When rhombohedral MgBiO3 (R-3, no. 148) (+2% biaxial strain parallel to (10-10)) is calculated with hybrid DFT (HSE06), the volume is 13.7 Å³/atom.
We ran optB88-vdW on trigonal In2GaN3 (P-3m1, no. 164) (-2% biaxial strain parallel to (0001)) and found that its calculated band gap is 0.52 eV.
We ran PET-MAD-S 1.6 (machine-learned potential) on tetragonal Y2ScInN4 (P4/mmm, no. 123) ((001) biaxial strain, ε_∥ = -1.5%, ε_⊥ = 0) (remark: without LO-TO splitting) and found that its highest zone-center phonon is 495 cm-1.
We ran DSH on monoclinic PS2 (C2, no. 5) and found that its calculated band gap is 3.06 eV.
When orthorhombic InAlN2 (Pmn2_1, no. 31) (-0.8% axial strain in the [010] direction) is calculated with PET-MAD-S 1.6 (machine-learned potential), the volume is 12.7 Å³/atom.
When rhombohedral ZnIn2S4 (R3m, no. 160) is calculated with optB88-vdW+U, the volume is 23.3 Å³/atom. As measured, ZnIn2S4 (R3m) has a volume of 22.65 Å³/atom (diffraction).
We ran HISS on ZnO (uniaxially strained by +1% along [1-100], zero transverse strain) and found that its calculated band gap is 3.44 eV. When unstrained ZnO (wurtzite, P63mc) is measured, the band gap is 3.37 eV.
We ran WC on tetragonal TaV4 (I4/m, no. 87) and found that its calculated band gap is 0.00 eV.